Task: estimate the GGA-PBEsol result for Cs2CdPbBr6 in No. 123 (superlattice period 1 + 1).
Answer: effective mass of electrons 0.31 mₑ

Q: What does GGA-PBE give for Sc2TaNbO8 in No. 47 (superlattice period 1 + 1)?
A: The effective mass of electrons is 0.94 mₑ.

Q: What does PBE+D3 give for an atomically thin sheet of BiSbSeTe2 (bilayer, 0° twist, Te atop Se) (remark: doubtful)?
A: The electron affinity χ is 4.43 eV.

Task: estimate the PBE+D3 result for a sheet of InTe (two layers, parallel, Te over Te).
Answer: electron affinity χ 3.93 eV

Task: estimate the GGA-PBEsol result for BaSrO4 in No. 38 (superlattice period 1 + 1).
Answer: heat of formation -1.91 eV per atom

Q: What does rev-vdW-DF2 give for an atomically thin sheet of GaSe (180°-twisted bilayer, Se-on-Se stacking)?
A: The interlayer binding energy of the bilayer is 0.159 J m-2.

Task: estimate the LDA result for SrMnO3 in No. 194.
Answer: net magnetization 0.59 μB/atom

Task: estimate the GGA-PBE result for chalcopyrite CuGaS2.
Answer: hole eff. mass (directional harmonic avg.) 0.322 mₑ
In experiments on it, the hole mass is 0.69 m_e (single crystal, Hall-effect analysis).

Q: What does GGA-PBEsol give for Co3Ge2 in P-6m2?
A: The heat of formation is -0.17 eV per atom.

Q: What does LDA give for an atomically thin sheet of BiSbSe2Te (parallel bilayer, Se-on-Se stacking)?
A: The ionisation energy is 5.45 eV.

Q: What does HSE06@PBE give for Zn2SSe in No. 115?
A: The theoretical E_gap is 2.51 eV.

Task: estimate the r²SCAN result for vacancy-ordered double perovskite Cs2WCl6 in Fm-3m.
Answer: heat of formation -1.62 eV per atom
Measurements on it find a formation enthalpy of -1446 kJ/mol (298 K, combustion calorimetry).

Task: estimate the r2SCAN+D3(BJ) result for an atomically thin sheet of Bi2Se2Te (180°-twisted bilayer, Se-on-Se stacking).
Answer: theoretical E_gap 1.30 eV

Task: estimate the PET-OMat-S (machine-learned potential) result for Sr2N in R-3m.
Answer: heat of formation -0.58 eV per atom

Q: What does GGA-PBE give for an atomically thin sheet of WO2 (180°-twisted bilayer, O-on-O stacking)?
A: The theoretical direct gap E_g,dir is 1.778 eV.

Q: What does GLLB-SC give for Sn2SiGeC4 in No. 156 (superlattice period 1 + 1)?
A: The effective mass of electrons is 0.33 mₑ.

Task: estimate the GGA-PBEsol result for HfIn in No. 62.
Answer: average DOS within approximately ±0.4 eV of the Fermi level 0.630 states/eV per atom

Task: estimate the rev-vdW-DF2 result for a sheet of GeBiSbS4 (two layers, parallel, S over Ge).
Answer: a-axis length 3.896 Å, average nearest-neighbour interatomic distance 2.678 Å, vertical distance between the top and bottom atoms 23.09 Å and center-to-center interlayer distance 13.01 Å

Q: What does GGA-PBEsol give for BaSrW2O6 in P4/mmm?
A: The average volume per atom is 12.8 Å^3/atom.

Q: What does GGA-PBEsol give for rhombohedral Ni3Se2?
A: The heat of formation is -0.31 eV per atom.
Experiment gives it a formation enthalpy of -179.5 kJ/mol (298.15 K, direct reaction calorimetry).

Q: What does GGA-PBE give for HfZrGeSiO8 in I-4 (1 + 1 superlattice)?
A: The heat of formation is -2.83 eV per atom.

Q: What does MACE-MPA-0 (machine-learned potential) give for InNaO in No. 123?
A: The heat of formation is -1.05 eV per atom.

Task: estimate the GGA-PBE result for zinc-blende AlAs in F-43m.
Answer: average volume per atom 23.6 Å^3/atom
As measured, it has a volume of 22.67 Å³/atom (diffraction).

Task: estimate the GGA-PBEsol result for HfTiZr2N4 in No. 25 (superlattice period 2 + 2).
Answer: average volume per atom 11.1 Å^3/atom

Q: What does GGA-PBEsol give for LiSc in P4/nmm (4 + 4 superlattice)?
A: The average DOS within approximately ±0.4 eV of the Fermi level is 1.231 states/eV per atom.

Q: What does GGA-PBE give for Sc2In in P63/mmc?
A: The heat of formation is -0.39 eV per atom.

Task: estimate the LDA result for a sheet of SnS2 (two layers, parallel, S over S).
Answer: electron affinity χ 5.48 eV

Q: What does r²SCAN give for HfZrN2 in No. 187 (remark: doubtful: it includes the strain energy of another functional's geometry)?
A: The heat of formation is -1.96 eV per atom.

Q: What does LDA give for BaSrCl4 in Pmmn (2 + 2 superlattice) (remark: doubtful)?
A: The hole eff. mass (directional harmonic avg.) is 1.035 mₑ.

Q: What does HSE give for an atomically thin sheet of WTe2 (parallel bilayer, Te-on-Te stacking)?
A: The theoretical E_gap is 1.61 eV.

Task: estimate the r2SCAN+rVV10 result for an atomically thin sheet of FeBr2 (bilayer, 0° twist, Br atop Fe).
Answer: work function 5.26 eV

Task: estimate the rVV10 result for an atomically thin sheet of CrSe2 (180°-twisted bilayer, Se-on-Se stacking).
Answer: work function 5.72 eV